Simulation summary

Calculations on orthorhombic CaCoS2 [Pmmn] with GAM (remark: doubtful: a missing or small moment may come from starting with too little spin, or none) yield a calculated band-gap energy of 0.00 eV. Calculations on a (10-11)-oriented rhombohedral Sr2Ca2Zn3 surface [R-3m] (8.9 Å film) with HSE06 yield a calculated band-gap energy of 0.00 eV. With LDA, we obtain for a film with its surfaces parallel to the (110) planes of CV2 (about 7 Å thick) a calculated band-gap energy of 0.00 eV. Calculations on a 2D form of monoclinic ZrTi2Se6 [C2/m] (2 layers) with HSE06+D3(BJ) (remark: doubtful) yield a calculated band-gap energy of 0.35 eV. Calculations on a (010)-oriented monoclinic KRuO3 surface [P2_1/c] (8.2 Å film) with PBEsol yield a calculated band-gap energy of 0.28 eV. With HSE06, we obtain for a (010)-oriented monoclinic CdSn5Se6 surface [C2/m] (12.5 Å film) a calculated band-gap energy of 1.20 eV. Calculations on a (001)-oriented triclinic Sn2HgBi2 surface [P-1] (11.5 Å film) with HSE06 yield a calculated band-gap energy of 0.00 eV. Calculations on a 2D form of monoclinic CaSb2F12 [C2] (2 layers) with r²SCAN+D3(BJ) yield a calculated band-gap energy of 5.85 eV. Calculations on tetragonal GeP with r2SCAN yield a calculated band-gap energy of 0.00 eV. In the lab, GeP (C2/m) shows a band gap of 0.9 eV. Calculations on a (110)-oriented cubic TiRuRhIn surface [F-43m] (6.6 Å film) with HISS yield a calculated band-gap energy of 0.00 eV. Calculations on Na2Sb2Se3S [Pm] with HSE06 yield a calculated band-gap energy of 1.27 eV. With r²SCAN+rVV10, we obtain for a 2D form of tetragonal ZrOTe [P4/nmm] (2 layers) a calculated band-gap energy of 0.91 eV. With MS-B86bl, we obtain for a film with its surfaces parallel to the (10-10) planes of MnNi5 (about 7 Å thick ({11-20} on the underlying hexagonal axes)) a calculated band-gap energy of 0.00 eV. Calculations on a (110)-oriented tetragonal AgCu5Zn4 surface [P4/mmm] (4.2 Å film) with HSE06 yield a calculated band-gap energy of 0.00 eV. Calculations on PtAuGa2 [Pmc21] with r²SCAN+SOC yield a calculated band-gap energy of 0.00 eV. Calculations on a film with its surfaces parallel to the (001) planes of Cu3V2O8 (about 12 Å thick, with S for the outermost O) with optPBE-vdW yield a calculated band-gap energy of 0.00 eV. With r2SCAN, we obtain for tetragonal Cu2AlBS4 [I-4] a calculated band-gap energy of 2.15 eV. Calculations on the (010) surface of Pb5CdS6 [C2/m] (6.2 Å film) with LDA yield a calculated band-gap energy of 0.00 eV. Calculations on K4CdP2 [R-3m] with PBEsol+D3(BJ) yield a calculated band-gap energy of 0.99 eV. With PBEsol, we obtain for a (010)-oriented η-AuSn4 surface [Ccce] (11.7 Å film) a calculated band-gap energy of 0.00 eV. Calculations on monoclinic TlAsP2Se6 [P2_1] with r2SCAN yield a calculated band-gap energy of 1.68 eV. Calculations on a (110)-oriented tetragonal Pb2Sn2S3Se surface [P4mm] (5.9 Å film) with HSE06 yield a calculated band-gap energy of 2.09 eV. With N12, we obtain for the (11-20) surface of YAlCO [R-3m] (3.4 Å film) a calculated band-gap energy of 1.22 eV. Calculations on the (100) surface of Cu5Zn2Al [I4/mmm] (7.4 Å film) with PBEsol yield a calculated band-gap energy of 0.00 eV.